Simulation summary

Calculations on KClF6 (R-3m) (+1.6% biaxial strain in the (11-20) plane) with PBEsol yield a volume per atom of 15.7 Å^3/atom.
With r2SCAN, we obtain for trigonal Au₃Ag₄Pd₂In₃ (P3m1) a D(E) averaged from about 0.4 eV below to about 0.4 eV above E_F of 0.311 states/eV per atom.
Calculations on PbCrF6 (Fm-3m) with r2SCAN yield a formation energy of -2.65 eV atom⁻¹.
With SevenNet-l3i5 (machine-learned potential), we obtain for InBi (P2/m) (P2/m order with 42% unlike pairs) (remark: doubtful: it relaxed to a cell whose proportions differ from the given one's by over 8%) a volume per atom of 31.4 Å^3/atom. In the lab, InBi (P4/nmm) shows a volume of 29.88 Å³/atom (diffraction).
Calculations on monoclinic Cu₂Ni₂TeO₆ (C2/m) with r2SCAN yield a volume per atom of 11.1 Å^3/atom.
Calculations on trigonal Fe₉Al₂Ge (P3̄m1) with r2SCAN yield a bulk modulus B of 161 GPa.
Calculations on IrCoPb2 (P4/mmm) with r²SCAN+SOC yield a D(E) averaged from about 0.2 eV below to about 0.2 eV above E_F of 0.590 states/eV per atom, a largest local spin magnetic moment μ_spin of 1.718 μ_B and a magnitude of the largest atomic orbital magnetic moment of 0.114 μ_B.
Calculations on tetragonal Ti₄CrC₂N₃ (I4mm) with HSE06 (remark: not the ground state; doubtful) yield a formation energy of -1.27 eV atom⁻¹.